Computed values

| crystal | symmetry | case | functional | theoretical electronic band gap [eV] | observed |
|---|---|---|---|---|---|
| monoclinic SnZnAg$_{2}$STe$_{3}$ | Cm, #8 | biaxial ε$_{∥}$ = +1%, (001) plane | PBEsol | 0.00 | - |
| orthorhombic MgCu$_{2}$Cl$_{4}$ | Aem2, #39 | - | PBEsol+D3 | 1.18 | - |
| monoclinic Al$_{4}$GaIn$_{3}$SbAs$_{7}$ | Pm, #6 | +3.6% biaxial strain in (100), no Poisson relaxation | r2SCAN0 | 1.41 | - |
| trigonal Al$_{3}$B$_{3}$N$_{4}$As$_{2}$ | P3m1, #156 | -1.5% biaxial strain in (0001), no Poisson relaxation | LDA | 0.00 | - |
| trigonal Mn$_{2}$TiSe$_{6}$ | P$\bar{3}$m1, #164 | pressure: 4 GPa | HSE06 | 0.00 | - |
| R-diniobium pentoxide | C2/m, #12 | - | TASK | 3.30 | Nb2O5 (phase not stated): band gap = 3.4 eV (n-type) |
| Y3TaO7 | Cmcm | - | HSE06 | 5.13 | - |
| cubic SnPb$_{7}$S$_{8}$ | Fm$\bar{3}$m, #225 | - | mBJ | 0.67 | - |
| willemite-II Si3N4 | I-43d | +1.5% biaxial strain in the (001) plane, other dimensions held | PBE0@PBE | 6.11 | unstrained Si3N4 (amorphous): band gap = 5.0 eV (298 K) |
| CSi5 | P2/c | - | HSE06 | 0.34 | - |
| orthorhombic CoIr$_{3}$ | Imm2, #44 | magnetic ordering: UUD | HSE06 | 0.00 | - |
| orthorhombic C$_{2}$H$_{10}$N$_{2}$S$_{5}$ | P2$_{1}$2$_{1}$2, #18 | - | HSE06+D3(BJ) | 2.06 | - |
| La2Ni2SnSiN2 | P4mm | - | r2SCAN | 0.00 | - |
| rhombohedral Al$_{3}$RhMg$_{2}$ | R$\bar{3}$m, #166 | pressure: 10 GPa | HSEsol | 0.00 | - |
| CsKTi2O12I2 | C2 | +2.4% biaxial strain in the (001) plane, other dimensions held | HSE06 | 3.63 | - |
| TaAl8 | I4/mmm | - | HSE06 | 0.00 | - |
| YZr2Rh4Zn | R-3m | - | PBEsol+DMFT | 0.00 | - |
| orthorhombic zirconium(IV) oxide | Pbcn, #60 | - | N12 | 4.40 | ZrO2 (phase not stated): band gap = 5.8 eV (indirect) |
| orthorhombic Ni$_{2}$PdPt$_{2}$Co$_{3}$ | Pmmm, #47 | [001] axis strained uniaxially by +2.4% | rSCAN | 0.00 | - |
| β-yttrium sulfofluoride | - | - | HSE06 | 3.61 | - |
| cubic Li$_{6}$LuSe$_{8}$ | Fm$\bar{3}$m, #225 | - | HSE06 | 0.00 | - |
| monoclinic SnGa$_{2}$GeO$_{7}$ | Cm, #8 | in the unit cell of In$_{2}$SnGeO$_{7}$ | mBJ | 3.25 | - |
| Ga3AlN4 | Cm | - | r2SCAN | 2.87 | Ga3AlN4 (alloy, P63mc): band gap = 3.95 eV (film, 106 nm, 300 K, spectroscopic ellipsometry) |
| tetragonal plumbous oxide | P4/nmm, #129 | - | r2SCAN+rVV10 | 1.97 | band gap = 1.94 eV (300 K, optical absorption) |